DFT results

alpha-PbO2-type germanium oxide (Pbcn) was studied in PBEsol, where its volume equals 9 Å³ per atom. When GeO2 (P42/mnm) is measured, the volume is 9.20 Å³/atom (diffraction).

CuAu-ordered copper aluminum sulfide was studied in PET-OMat-S (machine-learned potential), where its volume equals 19 Å³ per atom. Measurements on CuAlS2 (I-42d) find a volume of 18.38 Å³/atom (diffraction).

Co2PtNi3 (P3m1) (-1.2% biaxial strain in the (0001) plane) was studied in EAM (force field), where its volume equals 11 Å³ per atom.

Mo2WPt6Cu3 (Cmmm) was studied in r²SCAN, where its volume equals 14 Å³ per atom.

periodobenzene (C₆I₆) (P2₁/c) was studied in r2SCAN+D3(BJ), where its volume equals 25 Å³ per atom. When C6I6 (P21/c) is measured, the volume is 25.07 Å³/atom (100 K, diffraction).

K2CdTiO4 (I-4) was studied in MACE-MPA-0 (machine-learned potential) (remark: doubtful: it relaxed to a cell whose proportions differ from the given one's by over 8%), where its volume equals 19 Å³ per atom.

AlCuScZn (F4̄3m) was studied in LDA, where its volume equals 14 Å³ per atom.

Al₂Be₈CoIr (P4̄m2) (pressurized to 1.5 GPa) was studied in r²SCAN, where its volume equals 9 Å³ per atom.